formula & symmetry & case & theory & average volume per atom [Å³/atom] & experiment \\
\hline
scheelite-type NaO4I & I41/a & at 6 GPa & MACE-MPA-0 (machine-learned potential) & 13.0 & NaO4I (I41/a) at ambient pressure: volume 14.18 Å³/atom (diffraction) \\
Zn2Ta & P63/mmc, no. 194 & - & PET-OMat-S (machine-learned potential) & 15.0 & - \\
TaNb5P6 & R32 & at 3 GPa & DFT-PBE & 15.7 & - \\
BaSr2Hf3O9 & P4/mmm & - & AM05 & 14.0 & - \\
η2-CuAl & C2/m, no. 12 & +3% equibiaxial strain in (001) & DFT-r2SCAN & 14.3 & unstrained CuAl (C2/m): volume 14.03 Å³/atom (diffraction) \\
NbSSe & P-6m2 & - & PBE+D3(BJ) & 19.9 & - \\
Al2Pt & I4/mmm, no. 139 & -1% equibiaxial strain in (001) & EAM (force field) & 15.6 & unstrained Al2Pt (Fm-3m): volume 17.20 Å³/atom (diffraction) \\
tetragonal ZrO2 & - & +1% [110] uniaxial strain & DFT-PBE & 11.6 & unstrained ZrO2 (P42/nmc): volume 11.13 Å³/atom (diffraction) \\
Ga6N3P2As & P3m1, no. 156 & +1.2% equibiaxial strain in (0001) & DFT-r2SCAN & 16.2 & - \\
Cu2La & P6/mmm, no. 191 & - & DFT-r2SCAN & 20.6 & volume 20.81 Å³/atom (diffraction) \\
Ba2AlTaO6 & Fm-3m & - & MACE-MPA-0+D3(BJ) (machine-learned potential) & 12.8 & - \\
Pd4GeSi & P-6m2, no. 187 & pressure: 2.5 GPa & PET-MAD-S 1.6 (machine-learned potential) & 14.3 & - \\
AlCuAg2 & P3m1, no. 156 & - & PET-MAD-S 1.6 (machine-learned potential) & 15.4 & - \\
AlInO3 & I4/mcm, no. 140 & - & DFT-PBEsol & 9.9 & - \\
SnZrSe4 & P-3m1, no. 164 & - & PBE+D3(BJ) & 24.9 & - \\
NbHfC2 & P4/mmm, no. 123 & +1.5% equibiaxial strain in (001) & DFT-PBE & 12.0 & - \\